Simulation summary

When YZn (space group R-3m) is calculated with PET-OMAD-S (machine-learned potential), the shear modulus (Hill average) is 30.31 GPa, the Young's modulus (Hill average) is 77.69 GPa, the elastic constant C11 is 83.12 GPa, the elastic constant C12 is 47.38 GPa, the elastic constant C44 is 43.18 GPa and the highest zone-centre vibration of the computed cell is 148.7 cm⁻¹.

We ran PET-OMAD-S (machine-learned potential) on Be (space group P6_3/mmc) (external pressure of 4.5 GPa) and found that its shear modulus (Hill average) is 144.8 GPa, its Young's modulus (Hill average) is 321.7 GPa, its elastic constant C11 is 314.2 GPa, its elastic constant C12 is 55.57 GPa, its elastic constant C13 is 38.39 GPa and its elastic constant C33 is 346.4 GPa. In the lab, Be (P63/mmc) at ambient pressure shows a shear modulus of 150 GPa (polycrystal), a Young's modulus of 289 GPa (grade I-70A) and a C13 of 14 GPa (single crystal, 300 K). In the lab, Be (hcp, P63/mmc) at ambient pressure shows a C11 of 292 GPa (298 K), a C12 of 26.7 GPa (single crystal) and a C33 of 336.4 GPa (single crystal).

We ran DFT (PBEsol) on 2H-SiC (-1.5% isotropic strain within the (0001) plane) and found that its shear modulus (Hill average) is 190.1 GPa, its Young's modulus (Hill average) is 453.3 GPa, its elastic constant C11 is 546.1 GPa, its elastic constant C12 is 136.9 GPa and its elastic constant C13 is 66.65 GPa. In the lab, SiC (α, P63mc) shows a Young's modulus of 420 GPa (ceramic, pressureless sintered, about 96-99% dense, with sintering additives). In the lab, unstrained SiC (α, P63mc) shows a shear modulus of 171 GPa.

We ran DFT (PBEsol) on Rh3Cu (space group Pm-3m) and found that its shear modulus (Hill average) is 107.7 GPa, its Young's modulus (Hill average) is 283.3 GPa, its highest zone-centre vibration of the computed cell is 235.1 cm⁻¹, its energy of mixing from Rh and Cu in the Fm-3m structure is 116.0 meV/atom, its Poisson's ratio (Hill average) is 0.315 and its longitudinal speed of sound in a polycrystal is 5.816 km/s.

When hexagonal delafossite ScCuO2 is calculated with PET-OMAD-S (machine-learned potential), the shear modulus (Hill average) is 31.10 GPa, the Young's modulus (Hill average) is 87.00 GPa, the elastic constant C11 is 202.3 GPa, the elastic constant C12 is 77.58 GPa, the elastic constant C13 is 103.1 GPa and the elastic constant C33 is 378.5 GPa.

We ran PET-OMAD-S (machine-learned potential) on rocksalt BaO and found that its shear modulus (Hill average) is 38.11 GPa, its Young's modulus (Hill average) is 97.31 GPa, its elastic constant C11 is 132.5 GPa, its elastic constant C12 is 42.67 GPa, its elastic constant C44 is 34.14 GPa and its Poisson's ratio (Hill average) is 0.277. Experiment gives BaO (Fm-3m) a shear modulus of 35.55 GPa (rock salt, single crystal, 298 K, Hill average from single-crystal constants, ultrasonic pulse), a C11 of 121 GPa (rocksalt), a C12 of 48.1 GPa (single crystal, 293 K, ultrasonic), a C44 of 34 GPa (NaCl structure) and a Poisson's ratio of 0.256 (rock salt, single crystal, 298 K, Hill average from single-crystal constants, ultrasonic pulse).

When WTa2CN2 (space group P-6m2) is calculated with PET-MAD-S 1.6 (machine-learned potential), the shear modulus (Hill average) is 182.0 GPa, the Young's modulus (Hill average) is 448.0 GPa, the elastic constant C11 is 513.6 GPa, the elastic constant C12 is 169.7 GPa, the elastic constant C13 is 122.0 GPa and the elastic constant C33 is 647.0 GPa.

When AlGa3As4 (space group R3m) is calculated with PET-OMAD-S (machine-learned potential), the shear modulus (Hill average) is 37.02 GPa, the Young's modulus (Hill average) is 93.25 GPa, the Poisson's ratio (Hill average) is 0.259, the Vickers hardness (empirical estimate) is 5.591 GPa, the longitudinal speed of sound in a polycrystal is 4.829 km/s and the transverse speed of sound in a polycrystal is 2.753 km/s.

We ran DFT (PBEsol) on zincblende BeSe ([110] axis strained uniaxially by +1.2%) and found that its shear modulus (Hill average) is 53.30 GPa, its Young's modulus (Hill average) is 130.2 GPa, its energy relative to the unstrained cell is 0.895 meV/atom, its uniaxial stress, positive in tension is 1.595 GPa and its Poisson's ratio (Hill average) is 0.222.

We ran DFT (PBEsol) on BaTiF6 (space group R-3m) and found that its shear modulus (Hill average) is 25.46 GPa, its Young's modulus (Hill average) is 66.59 GPa, its elastic constant C11 is 98.56 GPa, its elastic constant C12 is 44.15 GPa and its elastic constant C13 is 29.62 GPa.

When alpha-cristobalite SiO2 is calculated with rigid-ion Morse (force field), the shear modulus (Hill average) is 39.02 GPa, the Young's modulus (Hill average) is 66.79 GPa, the elastic constant C11 is 61.54 GPa, the elastic constant C12 is 8.67 GPa, the elastic constant C13 is -4.76 GPa and the elastic constant C33 is 40.92 GPa. As measured, it has a shear modulus of 39.1 GPa (α-cristobalite, 298 K, isotropic average), a Young's modulus of 65.2 GPa (low cristobalite), a C11 of 59.4 GPa (single crystal, Brillouin scattering), a C12 of 3.8 GPa (Brillouin scattering), a C13 of -4.4 GPa (single crystal, Brillouin scattering) and a C33 of 42.4 GPa (single crystal, Brillouin scattering).

We ran DFT (PBEsol) on B2AsSb (space group P-4m2) (+3% isotropic strain within the (100) plane) and found that its shear modulus (Hill average) is 94.74 GPa, its Young's modulus (Hill average) is 213.6 GPa, its energy relative to the unstrained cell is 24.89 meV/atom, its mean in-plane stress, positive in tension is 8.118 GPa and its Poisson's ratio (Hill average) is 0.127.

We ran PET-OMat-S (machine-learned potential) on NbVC2 (space group P-6m2) and found that its shear modulus (Hill average) is 72.32 GPa, its Young's modulus (Hill average) is 195.8 GPa, its elastic constant C11 is 297.1 GPa, its elastic constant C12 is 254.4 GPa, its elastic constant C13 is 88.04 GPa and its elastic constant C33 is 555.5 GPa.

When wurtzite AlN (space group P63mc) (+0.75% uniaxial strain along [11-20]) is calculated with DFT (PBEsol), the shear modulus (Hill average) is 118.9 GPa, the Young's modulus (Hill average) is 297.4 GPa, the energy relative to the unstrained cell is 0.558 meV/atom, the uniaxial stress, positive in tension is 2.321 GPa and the Poisson's ratio (Hill average) is 0.251. Experiment gives unstrained AlN (P63mc) a shear modulus of 128 GPa (isotropic average), a Young's modulus of 340 GPa (98% AlN ceramic) and a Poisson's ratio of 0.24 (ceramic).

When ZnCdSe2 (space group P-4m2) ([001] axis strained uniaxially by -1%) is calculated with DFT (PBEsol), the shear modulus (Hill average) is 20.54 GPa, the Young's modulus (Hill average) is 55.19 GPa, the elastic constant C11 is 91.35 GPa, the elastic constant C12 is 33.42 GPa and the elastic constant C13 is 51.06 GPa.

When rocksalt SrO (space group Fm-3m) (external pressure of 9 GPa) is calculated with PET-OMAD-S (machine-learned potential), the shear modulus (Hill average) is 61.61 GPa, the Young's modulus (Hill average) is 159.8 GPa, the elastic constant C11 is 263.3 GPa, the elastic constant C12 is 65.13 GPa, the elastic constant C44 is 44.39 GPa and the Poisson's ratio (Hill average) is 0.297. Experiment gives SrO (Fm-3m) at ambient pressure a C44 of 55.6 GPa (298 K). Experiment gives SrO (NaCl type, Fm-3m) at ambient pressure a C12 of 45 GPa (single crystal, 298 K). Experiment gives SrO (cubic, Fm-3m) at ambient pressure a Young's modulus of 143 GPa (293 K, polycrystal average from single-crystal data) and a Poisson's ratio of 0.21 (polycrystal, 293 K). Experiment gives SrO (rock salt, Fm-3m) at ambient pressure a shear modulus of 58.69 GPa (single crystal, 298 K, Hill average from single-crystal constants, ultrasonic pulse) and a C11 of 160.1 GPa (single crystal).

We ran PET-OMat-S (machine-learned potential) on AuAg2In (space group P3m1) (remark: doubtful: it relaxed to a cell whose proportions differ from the given one's by over 8%) and found that its shear modulus (Hill average) is 13.44 GPa, its Young's modulus (Hill average) is 37.80 GPa, its elastic constant C11 is 68.53 GPa, its elastic constant C12 is 55.99 GPa, its elastic constant C13 is 73.60 GPa and its elastic constant C33 is 126.9 GPa.

We ran PET-OMAD-S (machine-learned potential) on hexagonal TiB2 and found that its shear modulus (Hill average) is 248.4 GPa, its Young's modulus (Hill average) is 555.1 GPa, its elastic constant C11 is 635.3 GPa, its elastic constant C12 is 61.72 GPa, its elastic constant C13 is 90.29 GPa and its elastic constant C33 is 443.8 GPa. Measurements on TiB2 (P6/mmm) find a shear modulus of 262.6 GPa (single crystal, 300 K, rectangular parallelepiped resonance), a Young's modulus of 551 GPa (298 K), a C11 of 690 GPa (hexagonal, single crystal, 298 K), a C12 of 48.98 GPa (single crystal, 300 K), a C13 of 99 GPa (hexagonal) and a C33 of 458.1 GPa (single crystal, 300 K).

When Ni2YSi2 (space group I4/mmm) is calculated with PET-OMAD-S (machine-learned potential), the shear modulus (Hill average) is 68.05 GPa, the Young's modulus (Hill average) is 175.3 GPa, the elastic constant C11 is 230.6 GPa, the elastic constant C12 is 67.64 GPa, the elastic constant C13 is 107.1 GPa and the elastic constant C33 is 216.8 GPa.

We ran PET-OMAD-S (machine-learned potential) on CdZn2Se3 (space group I-4m2) and found that its shear modulus (Hill average) is 22.59 GPa, its Young's modulus (Hill average) is 59.92 GPa, its elastic constant C11 is 92.79 GPa, its elastic constant C12 is 29.42 GPa, its elastic constant C13 is 48.72 GPa and its elastic constant C33 is 78.90 GPa.

When PtRu2 (space group P-3m1) is calculated with PET-OMAD-S (machine-learned potential), the shear modulus (Hill average) is 155.6 GPa, the Young's modulus (Hill average) is 397.1 GPa, the elastic constant C11 is 555.5 GPa, the elastic constant C12 is 206.3 GPa, the elastic constant C13 is 153.9 GPa and the elastic constant C33 is 529.6 GPa.

When B3 ZnO ([001] axis strained uniaxially by +2%) is calculated with DFT (PBEsol), the shear modulus (Hill average) is 38.96 GPa, the Young's modulus (Hill average) is 107.3 GPa, the energy relative to the unstrained cell is 0.739 meV/atom, the uniaxial stress, positive in tension is 1.227 GPa and the Poisson's ratio (Hill average) is 0.377. As measured, unstrained ZnO (P63mc) has a Young's modulus of 125 GPa (ceramic, approximate, extrapolated to zero porosity, ultrasonic velocity) and a Poisson's ratio of 0.36 (polycrystal, 298 K). As measured, unstrained ZnO (wurtzite, P63mc) has a shear modulus of 44 GPa (ceramic).

We ran PET-OMAD-S (machine-learned potential) on Rh3LiNa2O6 (space group C2/m) and found that its shear modulus (Hill average) is 60.52 GPa, its Young's modulus (Hill average) is 156.0 GPa, its highest zone-centre vibration of the computed cell is 551.1 cm⁻¹, its energy of mixing from NaRhO2 and LiRhO2 in the R-3m structure is 16.19 meV/atom, its Poisson's ratio (Hill average) is 0.289 and its longitudinal speed of sound in a polycrystal is 5.772 km/s.

When zincblende BP is calculated with DFT (PBEsol), the shear modulus (Hill average) is 163.6 GPa, the Young's modulus (Hill average) is 371.1 GPa, the elastic constant C11 is 346.1 GPa, the elastic constant C12 is 80.76 GPa, the elastic constant C44 is 188.3 GPa and the Poisson's ratio (Hill average) is 0.135. As measured, BP (F-43m) has a shear modulus of 136 GPa, a Young's modulus of 324 GPa, a C11 of 315 GPa (cubic, single crystal, 298 K), a C12 of 83 GPa (single crystal, picosecond interferometry at room temperature), a C44 of 160 GPa (293 K) and a Poisson's ratio of 0.19.

We ran DFT (PBEsol) on RbO3Cl (space group R3m) (using the RbO3Br cell parameters) and found that its shear modulus (Hill average) is 8.87 GPa, its Young's modulus (Hill average) is 22.24 GPa, its elastic constant C11 is 31.43 GPa, its elastic constant C12 is 9.74 GPa and its elastic constant C13 is 10.67 GPa.

When MgZnSSe (space group P3m1) (-0.5% biaxial strain in the (0001) plane) is calculated with DFT (PBEsol), the shear modulus (Hill average) is 21.14 GPa, the Young's modulus (Hill average) is 56.90 GPa, the elastic constant C11 is 90.48 GPa, the elastic constant C12 is 47.65 GPa and the elastic constant C13 is 41.15 GPa.

We ran DFT (PBEsol) on Rb6TeSe2 (space group Immm) and found that its shear modulus (Hill average) is 6.46 GPa, its Young's modulus (Hill average) is 16.87 GPa, its highest zone-centre vibration of the computed cell is 100.2 cm⁻¹, its energy of mixing from Rb2Se and Rb2Te in the Fm-3m structure is 5.199 meV/atom, its Poisson's ratio (Hill average) is 0.305 and its longitudinal speed of sound in a polycrystal is 2.640 km/s.

When AuCs (space group Pm-3m) is calculated with DFT (PBEsol), the shear modulus (Hill average) is 8.27 GPa, the Young's modulus (Hill average) is 21.06 GPa, the elastic constant C11 is 22.53 GPa, the elastic constant C12 is 11.92 GPa and the elastic constant C44 is 11.14 GPa.

When zinc-blende ZnSe (space group F-43m) (at 3 GPa) is calculated with DFT (PBE), the shear modulus (Hill average) is 27.38 GPa, the Young's modulus (Hill average) is 72.74 GPa, the elastic constant C11 is 92.92 GPa, the elastic constant C12 is 59.61 GPa and the elastic constant C44 is 38.19 GPa. In the lab, ZnSe (F-43m) at ambient pressure shows a shear modulus of 29.1 GPa, a Young's modulus of 71 GPa (298 K, Irtran 4) and a C12 of 48.8 GPa (298 K). In the lab, ZnSe (cubic, F-43m) at ambient pressure shows a C44 of 39.84 GPa (single crystal, 300 K, ultrasonic). In the lab, ZnSe (zincblende, F-43m) at ambient pressure shows a C11 of 90 GPa (298 K).

We ran DFT (PBEsol) on hexagonal La2O3 (space group P-3m1) (external pressure of 6 GPa) and found that its shear modulus (Hill average) is 53.05 GPa, its Young's modulus (Hill average) is 142.1 GPa, its elastic constant C11 is 252.3 GPa, its elastic constant C12 is 157.6 GPa and its elastic constant C13 is 110.8 GPa.

When gamma-VH2 is calculated with PET-OMAD-S (machine-learned potential), the shear modulus (Hill average) is 43.05 GPa, the Young's modulus (Hill average) is 118.9 GPa, the elastic constant C11 is 206.1 GPa, the elastic constant C12 is 147.2 GPa, the elastic constant C44 is 55.49 GPa and the Poisson's ratio (Hill average) is 0.381.

When PtAgCu2 (space group I-4m2) is calculated with MACE-MPA-0 (machine-learned potential), the shear modulus (Hill average) is 33.02 GPa, the Young's modulus (Hill average) is 91.68 GPa, the elastic constant C11 is 150.2 GPa, the elastic constant C12 is 137.6 GPa, the elastic constant C13 is 117.4 GPa and the elastic constant C33 is 185.4 GPa.